Computed values

formula & symmetry & case & method & remark & result & observed \\
\hline
PdTe$_2$ & - & thin (10$\bar{1}$0)-oriented layer, t ≈ 11 Å, outermost Te atoms replaced with S & PBE & - & average nearest-neighbour interatomic distance 2.561 angstrom; thickness t measured between outermost atomic centres 8.432 angstrom; distance from a substituted site to the nearest host atom in the film 2.485 angstrom & - \\
TiSiC$_2$ & R3m & (11$\bar{2}$0) surface plane, 8.0 Å thick film & HSE03 & - & theoretical band gap 1.2 eV & - \\
Ba$_2$PCl & R$\bar{3}$m & - & PBEsol & - & unit-cell edge length a 4.601 angstrom; cell length c 22.43 angstrom & a = 4.63, c = 22.71 Å (anti-α-NaFeO2 type) \\
W$_3$MoS$_4$O$_4$ & Cm & - & r²SCAN & - & electron effective mass m* 0.64 m0 & - \\
Pt$_2$GeSi & Pmn2$_1$ & - & SevenNet-l3i5 (machine-learned potential) & - & volume per atom 16 Å³ per atom & - \\
CaCdC$_2$O$_6$ & R$\bar{3}$ & $\mathrm{Ga_{C}}$ defect, site fraction 1/8 & PBE & doubtful: it includes the strain energy of another functional's geometry & ΔE$_{sub}$ 3.4 eV & - \\
Al2O3 & - & (0001) film, about 13 Å thick & HSE06@PBE & - & CBM depth below vacuum 1.3 eV & - \\
Ti3NbN4 & R-3m & (11-20) surface, 4.5 Å film & LDA & - & electron work function 3.8 eV & - \\
SrCd$_2$As$_2$ & P$\bar{3}$m1 & (10$\bar{1}$1) surface plane, 6.8 Å thick film & PBEsol & - & CBM depth below vacuum 3.2 eV & - \\
Bi$_3$SbS$_2$Te$_3$Se & Cm & - & r2SCAN+D3(BJ) & - & electron effective mass m* 0.15 m0 & - \\
Mg$_3$Cd$_3$Te$_5$Se & Cm & - & PBE & - & electron effective mass m* 0.13 m0 & - \\
FeCoNi & I4mm & (100) surface, 3.7 Å film & PBEsol & - & surface energy σ 2.7 J m⁻² & - \\
bcc Fe & - & (110) surface plane, 22.0 Å thick film & optB88-vdW & - & electron work function 4.7 eV & work function = 5.12 eV ((110) face) \\
TaPbSe2 & P-6m2 & (11-20) surface, 5.2 Å film & PBE & - & surface energy σ 0.8 J m⁻² & - \\
marcasite-type FeSe$_2$ & - & (100) surface plane, 7.1 Å thick film & PBEsol & doubtful & surface energy σ 1.8 J m⁻² & - \\
Ga2PSb & R3m & neutral Ga-on-P antisite, 28-atom cell & PBE & - & density of states within about 0.4 eV of the Fermi energy 0.215 states/eV per atom & - \\
YTaSi$_2$ & Pmc2$_1$ & (010) surface plane, 10.6 Å thick film & PBE & - & density of states within about 0.2 eV of the Fermi energy 0.582 states/eV per atom & - \\
half-Heusler NiMnSb & F$\bar{4}$3m & (110) surface plane, 10.3 Å thick film & LDA & doubtful: it includes the strain energy of another functional's geometry & surface energy σ 1.6 J m⁻² & - \\
Pd$_3$In$_2$PCl & R3m & $\mathrm{S_{P}}$ defect, site fraction 1/4 & r²SCAN & - & density of states within about 0.4 eV of the Fermi energy 0.369 states/eV per atom & - \\
HfZr$_2$TiO$_8$ & P$\bar{4}$2m & Zr-site vanadium, site fraction 1/4 & PBE & - & net spin magnetization integrated over the cell 1 Bohr magnetons; largest on-site spin moment 1.075 Bohr magnetons & - \\
LiAgTaNbO$_6$ & C2 & - & SevenNet-0 (machine-learned potential) & - & Debye temperature derived from elastic moduli 243.9 K & - \\
GeSiS$_2$O$_2$ & C2 & - & PBE & - & volume per atom 20 Å³ per atom & - \\
In$_3$GaP$_3$As & Cm & - & PBE+rVV10L & doubtful: the gap is so narrow that the bands may be crossed or inverted & theoretical band gap 0.1 eV & - \\
ReAg$_2$Cl$_6$ & R$\bar{3}$ & - & rev-vdW-DF2 & - & volume per atom 23 Å³ per atom & volume = 23.19 Å³/atom (293 K, diffraction) \\